crystal, space group, case, functional, remark, result, measured
MnCo₂Fe₉, "P4/mmm, #123", -, DFT-PBEsol, doubtful, D_calc 9.146 g cm⁻³; average nearest-neighbour interatomic distance 2.423 Å; a-axis lattice constant 3.438 Å; lattice constant c 10.38 Å; ⟨d⟩ from the Fe site to its 12 NNs 2.436 Å, -
C₆H₁₄Se₅, "C2, #5", at 3 GPa, rVV10, doubtful, harmonic mean of the directional hole effective masses 0.932 m₀, -
Co₃IrGe₄, "C2/m, #12", -, SevenNet-0 (machine-learned potential), -, bulk modulus K 118 GPa, -
Co₂Pt₃Ni₂, "R3m, #160", -, DFT-PBEsol, -, net magnetic moment μ 0.82 Bohr magnetons per atom, -
PdCo₃, "P6̄m2, #187", -, MS2, -, net magnetic moment μ 1.38 Bohr magnetons per atom, -
laitakarite (Bi₄Se₃), "R3̄m, #166", (101̄0)-plane biaxial strain: -1%, rVV10, -, mean atomic volume 31.5 Å^3/atom, unstrained Bi4Se3 (R-3m): volume 30.08 Å³/atom (diffraction)
C4H5NO3, P212121, at 4 GPa, r²SCAN+rVV10, -, harmonic mean of the directional hole effective masses 6.480 m₀, -
Sn2Se3, R-3m, on the lattice of Sn2Te3, DFT (LDA), doubtful, mean density of states in a window of roughly ±0.2 eV centred on E_F 0.261 states/eV per atom, -
Y₂GaAl₄Si, "Amm2, #38", "under biaxial strain of +1.5% in the (001) plane, other dimensions fixed", DFT-PBEsol, -, theoretical band gap 0.00 eV, -
In₃GaSe₃S, "R3m, #160", strained +1.2% in shear between [112̄0] and [0001], rev-vdW-DF2, -, elastic strain energy 0.124 meV/atom; shear stress 0.117 GPa, -
Cs2SnBr4I2, I4/mmm, -, PET-MAD-S 1.6+D3(BJ) (machine-learned potential), -, formation energy -1.55 eV atom⁻¹, -
BaSi₂, "P6/mmm, #191", -, rVV10+SOC, -, mean density of states in a window of roughly ±0.2 eV centred on E_F 0.649 states/eV per atom; ⟨v_F⟩ 5.254 10⁵ m/s, -
In₃NAsSb, "Cm, #8", "Cm-ordered, unlike-pair fraction 67%", DFT (LDA), doubtful: it includes the strain energy of another functional's geometry, formation energy -0.02 eV atom⁻¹, -
LiAgIn₂Se₄, "I4̄, #82", -, DFT-r2SCAN, -, bulk modulus K 41 GPa, -
AuNi₄, "Immm, #71", -, DFT-r2SCAN, -, D_calc 11.91 g cm⁻³; average nearest-neighbour interatomic distance 2.439 Å; a-axis lattice constant 2.634 Å; b 3.435 Å; lattice constant c 13.30 Å; ⟨d⟩ from the Au site to its 12 NNs 2.663 Å, -
H₃GaNF₃, "Aem2, #39", (010)-plane biaxial strain: +0.75%, HSE06@PBE, -, theoretical band gap 7.52 eV, -